Calculated properties

Calculations on FeTaO4 [I-4m2] (-3.6% biaxial strain in the (001) plane) with r2SCAN0 yield a calculated band gap of 4.59 eV.
Calculations on molybdenum tribromide (MoBr3) [R-3c, #167] with r2SCAN+rVV10 (remark: not the ground state) yield a volume of 26.4 Å³/atom. When MoBr3 (Pmmn) is measured, the volume is 28.70 Å³/atom (298 K, diffraction).
With LDA, we obtain for NiCu [Pmmn] a density of states within about 0.4 eV of the Fermi level of 1.327 states/eV per atom, a spin polarisation near the Fermi level of -14.40 % and a largest spin moment on one atom of 0.171 μB.
With PBEsol, we obtain for Ca2MgTe3 [Cc, #9] a formation energy of -1.16 eV/atom.
Calculations on ordered MgZnSn0.5Si0.5O4 [C2/m, #12] with PBEsol (remark: without LO-TO splitting) yield a highest zone-center phonon frequency of 684 cm-1.
With HSE06, we obtain for ScTiCo4 [F-43m, #216] a calculated band gap of 0.00 eV.
Calculations on Zr4PdAu [P4/mmm] with r2SCAN yield a formation energy of -0.48 eV/atom.
Calculations on K4InI3Br2 [C2/m, #12] with PET-MAD-S 1.6+D3(BJ) (machine-learned potential) yield a volume of 39.6 Å³/atom.